DFT results

When HfWC (P3m1) is calculated with GGA-PBEsol, the elastic Debye temperature is 383.1 K.

When Ta2NbN3 (P-6m2) is calculated with PET-OMAD-S (machine-learned potential), the lowest optical phonon at the zone centre (negative if imaginary) is 116.5 cm⁻¹.

When tetragonal BaTiO3 (+1.5% biaxial strain in the (100) plane, other dimensions held) is calculated with GGA-PBEsol, the mean distance to the nearest neighbour is 2.090 Å, the shortest distance from O to its first shell of neighbours is 1.831 Å and the longest distance from O to its first shell of neighbours is 2.015 Å.

When ordered W0.5Mo0.5SSe (P-6m2, no. 187) is calculated with GFN1-xTB (tight binding), the bulk modulus is 54 GPa.

We ran GGA-PBE on ordered ZnS0.5Se0.5 (P3m1, no. 156) (+0.5% biaxial strain in the (0001) plane) and found that its lowest optical phonon at the zone centre (negative if imaginary) is 60.90 cm⁻¹, its mean electronic relative permittivity is 6.514 and its long-wavelength refractive index (mean over directions) is 2.552.

We ran GGA-PBE on ordered Ge0.875Si0.125 (P3m1, no. 156) (remark: doubtful: it includes the strain energy of another functional's geometry) and found that its energy of formation is 0.03 eV per atom.

We ran GGA-PBEsol on ThB6 (Pm-3m, no. 221) (-0.8% biaxial strain in the (001) plane) (remark: without LO-TO splitting) and found that its top optical phonon is 1385 cm⁻¹.

When NiAg2O4 (I4_1/a, no. 88) is calculated with PET-OMAD-S (machine-learned potential), the volume is 11.4 Å³ per atom.

We ran PW91 on BaSrZr2O6 (Amm2) and found that its mean electron mass is 0.58 electron masses.

When LuAl3O6 (R3, no. 146) is calculated with SCAN, the volume is 9.4 Å³ per atom.

When KBiHf2O6 (Pmm2, no. 25) (at 5 GPa) is calculated with HSE06@PBE, the computed band gap is 5.09 eV.

When K2Ca2AsBi (P4mm, no. 99) (on the lattice of K2Ca2AsSb) is calculated with GGA-PBE, the bulk modulus is 21 GPa.

We ran GGA-PBEsol on BaFe2HfO6 (P4/mmm) and found that its energy of formation is -2.03 eV per atom.

We ran DFT-LDA on BN (Fm-3m) and found that its energy relative to the P63/mmc structure is 1645 meV/atom.

We ran EAM (force field) on CoPtPdAg (Pmmm, no. 47) (remark: without LO-TO splitting) and found that its top optical phonon is 228 cm⁻¹.

We ran SevenNet-l3i5 (machine-learned potential) on BiInO2S (I4mm, no. 107) and found that its energy of formation is -0.99 eV per atom.

When SrCoC2O6 (C2/m, no. 12) is calculated with PBE+U, the computed gap between filled and empty bands at the mesh's k-points, which can be wider than the band gap (0 if under 0.1 eV) is 2.81 eV.

We ran PET-OMat-S+D3(BJ) (machine-learned potential) on KLaSn2O6 (P4/mmm, no. 123) (+1.5% biaxial strain in the (110) plane, other dimensions held) and found that its energy relative to the unstrained cell is 6.532 meV/atom and its mean in-plane stress, positive in tension is 4.933 GPa.

When a 2D sheet of CuO is calculated with GGA-PBEsol, the lowest optical phonon at the zone centre (negative if imaginary) is 37.75 cm⁻¹.

When La2SO6 (C2/c, no. 15) (+1.6% biaxial strain in the (010) plane) is calculated with GGA-PBE, the lattice constant a is 14.70 Å, the lattice constant b is 4.249 Å, the lattice constant c is 8.582 Å, the density is 5.263 g/cm³, the mean distance to the nearest neighbour is 1.886 Å and the shortest distance from O to its first shell of neighbours is 1.488 Å. In the lab, La2SO6 (C2/c) shows a = 14.362, b = 4.288, c = 8.391 Å (single crystal, single-crystal diffraction, on the paper's own axes). In the lab, unstrained La2SO6 (C2/c) shows a density of 5.58 g/cm³ (X-ray density).

We ran GFN1-xTB (tight binding) on RuO2 (P4_2/mnm, no. 136) (at 4.5 GPa) and found that its volume is 10.3 Å³ per atom. Experiment gives RuO2 (P42/mnm) at ambient pressure a volume of 10.45 Å³/atom (diffraction).

When PbBeS2 (R3m) is calculated with MACE-MPA-0 (machine-learned potential), the lowest optical phonon at the zone centre (negative if imaginary) is 50.67 cm⁻¹.

When WTa5 (P2/m) is calculated with GGA-PBEsol, the mean distance from the Ta site to its 8 nearest neighbours is 2.825 Å.

We ran SevenNet-0 (machine-learned potential) on AlGaN2 (P3m1) and found that its volume is 11.2 Å³ per atom.